Computed values

Calculations on cubic LaFe4Sb12 [Im-3] with HSE06, corrected for spin-orbit coupling yield an E_form of -0.08 eV atom⁻¹.

Calculations on tetragonal CeCoIn5 [P4/mmm] with r2SCAN+D3 yield an E_form of -0.33 eV atom⁻¹.

Calculations on tetragonal lanthanum copper oxyselenide [P4/nmm] with PBE+D3 yield an E_form of -2.04 eV atom⁻¹.

Calculations on yellow-phase caesium lead triiodide with optB88-vdW yield an E_form of -1.10 eV atom⁻¹. Experimentally, it has a formation enthalpy of -538.9 kJ/mol (solution calorimetry in DMSO).

Calculations on orthorhombic CaBi2 [Cmcm] with PBE yield an E_form of -0.55 eV atom⁻¹.

Calculations on Na2Ti2Sb2O [I4/mmm] with PBE yield an E_form of -1.09 eV atom⁻¹.

Calculations on monoclinic chromous sulfide with r2SCAN0 yield an E_form of -1.21 eV atom⁻¹. Measurements on it find a formation enthalpy of -155.6 kJ/mol, or -0.8063 eV/atom (monoclinic, 298 K).

With HSEsol, we obtain for NaSc(SeO3)2 [Pnma] an E_form of -1.84 eV atom⁻¹.